DFT results

BaSrCa5Bi2SiO6 (Amm2) by r²SCAN -> bulk modulus 53 GPa
monoclinic In₁₄MnGeTe₈Se₁₆ (#8) by r²SCAN+rVV10 -> bulk modulus 18 GPa
tetragonal V₂LaSr₂O₇ (#139) by r²SCAN -> bulk modulus 166 GPa
rhombohedral Ru₄CdPb₃O₁₄ (#166) by r²SCAN -> bulk modulus 154 GPa
KSc17Se25 (Cm) by r²SCAN -> bulk modulus 24 GPa
rhombohedral Hf₄U₃P₈ (#166) by r²SCAN -> bulk modulus 96 GPa
rhombohedral TaTi₂B₆ (#166) by r²SCAN -> bulk modulus 281 GPa
trigonal Ga₂PtIrMg₃Li (#156) by r²SCAN+rVV10 -> bulk modulus 93 GPa
trigonal In₂Ga₃O₁₀As (#147) by r²SCAN+rVV10 -> bulk modulus 122 GPa
orthorhombic CdSiAsP (#24) by r²SCAN+rVV10 -> bulk modulus 78 GPa
cubic YbSr₃O₄ (#221) by r²SCAN -> bulk modulus 100 GPa
orthorhombic GaCsOF₂ (#57) by r²SCAN -> bulk modulus 24 GPa
monoclinic manganese mononitride (#8) by r²SCAN -> bulk modulus 182 GPa; vs measured: MnN (I4/mmm): bulk modulus 173 GPa (powder, X-ray diffraction in a diamond anvil cell)
orthorhombic Ga₂SiO₅ (#62) by r²SCAN -> bulk modulus 157 GPa
trigonal Be₃Cu₂Rh (#164) by r²SCAN -> bulk modulus 175 GPa
triclinic Fe₅Na₄O₁₀ (#2) by r²SCAN+U+rVV10 -> bulk modulus 112 GPa
Nd15Al16O48 (R32) by r²SCAN -> bulk modulus 199 GPa
triclinic TiCo₂Si₄O₁₂ (#2) by r²SCAN+U+rVV10 -> bulk modulus 81 GPa
tetragonal Zn₂Ba₄O (#123) by r²SCAN -> bulk modulus 22 GPa
monoclinic Be₂YB₁₃ (#12) by r²SCAN+rVV10 -> bulk modulus 195 GPa
monoclinic Al₃BeLiSi₃₃C₃₆ (#8) by r²SCAN -> bulk modulus 220 GPa
rhombohedral TaCN₃ (#167) by r²SCAN -> bulk modulus 285 GPa
monoclinic W₃CaLi₄O₁₂ (#13) by r²SCAN -> bulk modulus 83 GPa
Zr8B5AsN4 (P63/mmc) by PBEsol -> bulk modulus 227 GPa